DFT results

Calculations on NdMg2Si2 (P4/mmm) with DFT-r2SCAN yield an average volume per atom of 21.0 Å³ per atom.
With DFT-r2SCAN, we obtain for CNTa4 (P-3m1, no. 164) an average volume per atom of 13.6 Å³ per atom.
With DFT-r2SCAN, we obtain for O9Ta2V4 (P-3c1, no. 165) an average volume per atom of 11.0 Å³ per atom.
Calculations on Cu2Mg11S12 (P-3m1) with DFT-r2SCAN yield an average volume per atom of 17.3 Å³ per atom.
With DFT-r2SCAN, we obtain for Hg4O16PbSn3Zn4 (P2, no. 3) an average volume per atom of 13.3 Å³ per atom.
With DFT-r2SCAN, we obtain for Be2Ni3Zn2 (I4/mmm, no. 139) an average volume per atom of 10.3 Å³ per atom.
Calculations on W2Ni3P (R-3m) with DFT-r2SCAN yield an average volume per atom of 11.8 Å³ per atom.
With DFT-r2SCAN, we obtain for RbC9 (Cmme) an average volume per atom of 12.9 Å³ per atom.
Calculations on Al4Hf5 (P63/mcm, no. 193) with DFT-r2SCAN yield an average volume per atom of 19.1 Å³ per atom.
Calculations on TiO2 (I4/mmm) with DFT-r2SCAN yield an average volume per atom of 11.9 Å³ per atom. In experiments on TiO2 (P42/mnm), the volume is 10.38 Å³/atom (diffraction).
With DFT-r2SCAN, we obtain for V5CuB6 (Pmmn) an average volume per atom of 8.9 Å³ per atom.
With DFT-r2SCAN, we obtain for B2CaF8 (I41/acd, no. 142) an average volume per atom of 13.8 Å³ per atom. In experiments on B2CaF8 (Pbca), the volume is 12.56 Å³/atom (diffraction).